Computed values

NbSSe<sub>3</sub>W in #156, neutral vacancy on the W sublattice, 24-atom supercell
functional: PBE+D3(BJ)
mean outward shift of the defect site's first shell of neighbours: 0.021 Å
largest shift of a host atom: 0.116 Å

Ag3In in P-6m2, (11-20) surface, 9.2 Å film
functional: DFT (PBE)
surface energy: 0.54 J/m2

Y2Sc3N5 in I4/mmm, (110) surface, 7.0 Å film
functional: r2SCAN meta-GGA
ionization energy: 3.31 eV

ordered GaSe<sub>0.625</sub>S<sub>0.375</sub>, neutral vacancy on the Ga sublattice (site 1 of 8) in a sheet, 32-atom supercell
functional: r²SCAN+D3(BJ)
remark: doubtful
work function: 6.19 eV

MoB in I41/amd, (110) surface, 5.5 Å film
functional: DFT (PBEsol)
mean distance to the nearest neighbour: 2.039 Å
distance between the film's outermost nuclei: 4.362 Å
shortest distance between two atoms: 1.805 Å

osbornite (titanium mononitride), (110) surface, 10.5 Å slab
functional: DFT (PBE)
mean distance to the nearest neighbour: 2.059 Å
distance between the film's outermost nuclei: 8.938 Å
shortest distance between two atoms: 1.990 Å

MoN<sub>2</sub>Nb in #25, Hf substituting for Nb, on 1 of 8 sublattice sites
functional: r2SCAN meta-GGA
density of states within about 0.4 eV of the Fermi level: 0.361 states/eV per atom

ZrCuSi2 in P4/nmm, neutral Si vacancy (4-fold site), 32-atom cell, from the pure elements
functional: r2SCAN meta-GGA
remark: doubtful: it includes the strain energy of another functional's geometry
defect formation energy: 2.07 eV

CuPtSn<sub>2</sub>, (10-10) film, ~11 Å thick
functional: DFT (PBE)
density of states within about 0.2 eV of the Fermi level: 0.464 states/eV per atom

B2 cesium chloride
functional: TPSS
remark: doubtful: it includes the strain energy of another functional's geometry
energy of formation: -1.96 eV/atom
experimental value: formation enthalpy -103.5 kcal/mol (298.15 K)

CHfNZr in #123, neutral interstitial B, 32-atom supercell
functional: r2SCAN meta-GGA
density of states within about 0.4 eV of the Fermi level: 0.238 states/eV per atom

rhombohedral tungsten disulphide, sheet, 2 ML
functional: r²SCAN+D3(BJ)-ATM
ionization energy: 5.48 eV
experimental value: WS2 (R3m): ionisation energy 5.74 eV (film, 1 layer)

monoclinic sodium nickelate, (100) surface, 5.0 Å slab
functional: DFT (PBEsol)
surface energy: 0.82 J/m2

Al<sub>3</sub>InN<sub>6</sub>Sc<sub>2</sub> in #8, neutral vacancy on the N sublattice (next to 2 Al, 2 In and 2 Sc), 36 atoms per supercell, pure elements as reference
functional: DFT (PBEsol)
defect formation energy: 2.88 eV

WMoC2 in Pmm2, neutral Mo vacancy, 32-atom cell
functional: PW91
density of states within about 0.4 eV of the Fermi level: 0.296 states/eV per atom

HfO<sub>8</sub>Si<sub>2</sub>Sn in #44
functional: DFT (PBEsol)
calculated band gap: 2.85 eV